Computed values

BLYP predicts that ordered Ga0.5Al0.5N (space group #156) (+1% biaxial strain parallel to (0001)) has an E_strained − E_unstrained of 2.834 meV atom⁻¹ and an average in-plane normal stress (+ tensile, − compressive) of 4.006 GPa. LDA gives ordered ZnS0.5Se0.5 (space group #8) a direction-averaged hole mass mh (harmonic mean) of 0.369 m_e. PBE+U predicts that V3BaO6 (space group #160) has a V/N of 11.5 Å^3/atom. LAK predicts that AlBNSb (space group Cm) has a D(E) averaged from about 0.2 eV below to about 0.2 eV above EF of 0.189 states/eV per atom. PBEsol gives SnCoCuAg (space group #216) (P = 10 GPa) an a-axis lattice constant of 6.045 Å, a ρ of 10.50 g/cm³ and a nearest-neighbor distance averaged over all atoms of 2.618 Å. PBEsol gives half-Heusler NiTiGe an E_f of -0.74 eV atom⁻¹. bond-order (force field) predicts that ordered CdSe0.2Te0.8 (space group #82) (uniaxial strain ε = +4.5% along [110]) has a V/N of 33.2 Å^3/atom. PET-MAD-S 1.6 (machine-learned potential) gives GaCsTe2 (space group #15) a V/N of 39.9 Å^3/atom. As measured, it has a volume of 38.40 Å³/atom (diffraction). vdW-DF predicts that manganese phosphorus trisulfide (space group #12) (-0.5% biaxial strain parallel to (001)) has a largest atomic spin magnetic moment of 4.360 μB. As measured, unstrained MnPS3 (monoclinic layered, antiferromagnetic, C2/m) has an ordered moment of 4.43 μB (for Mn, neutron powder diffraction). PBEsol predicts that Cd3Se2Te (space group #71) has a ρ of 7.184 g/cm³, a nearest-neighbor distance averaged over all atoms of 2.808 Å, an a-axis lattice constant of 4.031 Å, a unit cell dimension b of 5.802 Å, a unit cell dimension c of 12.31 Å and an average distance from the Cd site to its 6 nearest neighbors of 2.887 Å. WC predicts that cesium (space group #229) (uniaxial strain ε = -2.4% along [001]) has a D(E) averaged from about 0.2 eV below to about 0.2 eV above EF of 1.284 states/eV per atom and a mean carrier speed at the Fermi energy of 5.576 10⁵ m/s. PBEsol gives TaNbNi2Al4 (space group Cm) (at 2.5 GPa) an a-axis lattice constant of 8.870 Å, a unit cell dimension b of 3.749 Å, a unit cell dimension c of 7.530 Å, a ρ of 7.304 g/cm³, a nearest-neighbor distance averaged over all atoms of 2.634 Å and a d_min(Ta–first shell) of 2.658 Å. SCAN predicts that ordered Ba0.5Sr0.5HfO3 (space group #123) (uniaxial strain ε = -1% along [001]) has an electron effective mass m* of 0.48 m_e. PBEsol gives ZrCeBa2O6 (space group #123) (uniaxial strain ε = -1.2% along [110]) an average lateral strain of 0.285 %. PBE gives Cu2H2OS (space group #6) (uniaxial strain ε = -0.8% along [010]) an E_strained − E_unstrained of 0.123 meV atom⁻¹ and a longitudinal stress in uniaxial tension (+) or compression (−) of -0.382 GPa. r2SCAN predicts that InMnNi2 (space group #225) has a D(E) averaged from about 0.2 eV below to about 0.2 eV above EF of 0.722 states/eV per atom, a mean carrier speed at the Fermi energy of 4.303 10⁵ m/s, a degree of spin polarisation around EF of -52.06 % and a largest atomic spin magnetic moment of 3.812 μB. In experiments on it, the ordered moment is 3.7 μB (for Mn, 15 K, XMCD).